DFT results

Formula  Symmetry  System  Functional  Atomic volume [A^3/atom]  measured
zinc blende aluminum nitride  -  (001) plane strained biaxially by +2%  LDA  10.3  unstrained AlN (P63mc): volume = 10.43 Å³/atom (diffraction)
CsTaN2  I-42d  -  PBEsol  20.9  -
GeCdZn5Se7  R3m  -  PET-OMat-S (machine-learned potential)  25.5  -
NaLiAl2Te4  I-4  -  PET-OMat-S (machine-learned potential)  33.1  -
ZnIn2  I4/mcm  -  PBEsol  21.6  -
Rb3AlGa2O6  C2/m  -  r2SCAN  12.8  -
lutetium orthophosphate  P4/nbm  -  AM05  10.4  LuPO4 (I41/amd): volume = 11.45 Å³/atom (diffraction)
TeO3  R-3c  +3% uniaxial strain along [0001]  OFR2  11.6  unstrained TeO3 (R-3c): volume = 11.35 Å³/atom (diffraction)
ordered Ba1.5Ca2.5Cd  P1  -  MACE-MPA-0 (machine-learned potential)  42.5  -
ScZrRu2  P4/mmm  -  OFR2  16.6  -
LaNaS2  R3m  -  PBEsol  25.6  -
strontium disulfide  Immm  -  MACE-MPA-0 (machine-learned potential)  27.3  -
Ni3In2Ge  P6/mmm  (11-20) plane strained biaxially by -0.8%  HSE06  15.9  -
Al3SbS4Se2  Cm  -  HSE06  26.6  -
VCr2  I4/mmm  -  PBEsol  11.6  -
ScRhS  F-43m  -  SCAN+rVV10  16.9  -